Calculated properties

With a calculation of effective masses (r²SCAN on HSE06's structure, without spin-orbit coupling), we obtain for GaS (space group Pnnm) a mean hole mass in r2SCAN of 0.87 mₑ, a density-of-states mass of the electrons of 1.95 mₑ, an electron mass in the lightest direction of 0.48 mₑ, an electron mass in the heaviest direction of 1.09 mₑ, an electrons' distance to the next band at their edge of 0.26 eV and a density-of-states mass of the holes of 1.52 mₑ.
Calculations on Ba2CdWO6 (space group I4/m) with a calculation of effective masses (r²SCAN on HSE06's structure, without spin-orbit coupling) yield a mean hole mass in r2SCAN of 1.01 mₑ, a density-of-states mass of the electrons of 3.36 mₑ, an electron mass in the lightest direction of 1.82 mₑ, an electron mass in the heaviest direction of 2.12 mₑ, an electrons' distance to the next band at their edge of 0.58 eV and a density-of-states mass of the holes of 9.41 mₑ.
Calculations on Li2CaSbH (space group P4/mmm) with a calculation of effective masses (r²SCAN on HSE06's structure, without spin-orbit coupling) yield a mean hole mass in r2SCAN of 0.23 mₑ, a density-of-states mass of the electrons of 1.17 mₑ, an electron mass in the lightest direction of 0.61 mₑ, an electron mass in the heaviest direction of 0.63 mₑ, an electrons' distance to the next band at their edge of 0.00 eV and a density-of-states mass of the holes of 0.26 mₑ.
Calculations on InAlSiO4 (space group P6_3) with a calculation of effective masses (r²SCAN on HSE06's structure, without spin-orbit coupling) yield a mean hole mass in r2SCAN of 3.81 mₑ, a density-of-states mass of the electrons of 1.41 mₑ, an electron mass in the lightest direction of 0.66 mₑ, an electron mass in the heaviest direction of 0.73 mₑ, an electrons' distance to the next band at their edge of 1.52 eV and a density-of-states mass of the holes of 9.22 mₑ.
Calculations on wurtzite ZnO (space group P63mc) with a calculation of effective masses (r²SCAN on HSE06's structure, without spin-orbit coupling) yield a mean hole mass in r2SCAN of 1.89 mₑ, a density-of-states mass of the electrons of 0.20 mₑ, an electron mass in the lightest direction of 0.20 mₑ, an electron mass in the heaviest direction of 0.20 mₑ, an electrons' distance to the next band at their edge of 4.61 eV and a density-of-states mass of the holes of 2.98 mₑ. Experimentally, it has a hole mass of 0.58 m_e (wurtzite) and an electron mass of 0.24 mₑ.
Calculations on sphalerite (ZnS) with a calculation of effective masses (r²SCAN on HSE06's structure, without spin-orbit coupling) yield a mean hole mass in r2SCAN of 0.78 mₑ, a density-of-states mass of the electrons of 0.20 mₑ, an electron mass in the lightest direction of 0.20 mₑ, an electron mass in the heaviest direction of 0.20 mₑ, an electrons' distance to the next band at their edge of 4.27 eV and a density-of-states mass of the holes of 2.27 mₑ. Experiment gives ZnS (F-43m) a hole mass of 0.59 m_e (zincblende, 300 K) and an electron mass of 0.2 m_e (infrared cyclotron resonance in pulsed fields).
With a calculation of effective masses (r²SCAN on HSE06's structure, without spin-orbit coupling), we obtain for WO3 (space group P4/nmm) a mean hole mass in r2SCAN of 1.59 mₑ, a density-of-states mass of the electrons of 1.52 mₑ, an electron mass in the lightest direction of 0.19 mₑ, an electrons' distance to the next band at their edge of 1.15 eV, a density-of-states mass of the holes of 4.64 mₑ and a hole mass in the lightest direction of 1.06 mₑ. Experiment gives WO3 (P21/c) an electron mass of 0.9 m_e (298 K, approximate value).
With r2SCAN, we obtain for LuInS2 (space group R-3m) a mean hole mass in r2SCAN of 0.31 mₑ, a density-of-states mass of the electrons of 1.91 mₑ, an electron mass in the lightest direction of 0.68 mₑ, an electron mass in the heaviest direction of 0.99 mₑ, an electrons' distance to the next band at their edge of 0.52 eV and a density-of-states mass of the holes of 0.38 mₑ.
With a calculation of effective masses (r²SCAN on HSE06's structure, without spin-orbit coupling), we obtain for In2GeSiO6 (space group P312) a mean hole mass in r2SCAN of 0.65 mₑ, a density-of-states mass of the electrons of 0.32 mₑ, an electron mass in the lightest direction of 0.23 mₑ, an electron mass in the heaviest direction of 0.39 mₑ, an electrons' distance to the next band at their edge of 3.40 eV and a density-of-states mass of the holes of 1.18 mₑ.
With a calculation of effective masses (r²SCAN on HSE06's structure, without spin-orbit coupling), we obtain for BaPbGa4O8 (space group Imm2) a mean hole mass in r2SCAN of 6.35 mₑ, a density-of-states mass of the electrons of 2.82 mₑ, an electron mass in the lightest direction of 1.25 mₑ, an electron mass in the heaviest direction of 3.12 mₑ, an electrons' distance to the next band at their edge of 1.33 eV and a density-of-states mass of the holes of 7.42 mₑ.
With a calculation of effective masses (r²SCAN on HSE06's structure, without spin-orbit coupling), we obtain for BaSr4CaO6 (space group P3m1) a mean hole mass in r2SCAN of 2.48 mₑ, a density-of-states mass of the electrons of 1.98 mₑ, an electron mass in the lightest direction of 0.56 mₑ, an electron mass in the heaviest direction of 6.33 mₑ, an electrons' distance to the next band at their edge of 0.99 eV and a density-of-states mass of the holes of 3.54 mₑ.
Calculations on BiAlTeO6 (space group Pna21) with a calculation of effective masses (r²SCAN on HSE06's structure, without spin-orbit coupling) yield a mean hole mass in r2SCAN of 1.61 mₑ, a density-of-states mass of the electrons of 1.94 mₑ, an electron mass in the lightest direction of 0.93 mₑ, an electron mass in the heaviest direction of 1.62 mₑ, an electrons' distance to the next band at their edge of 0.36 eV and a density-of-states mass of the holes of 1.61 mₑ.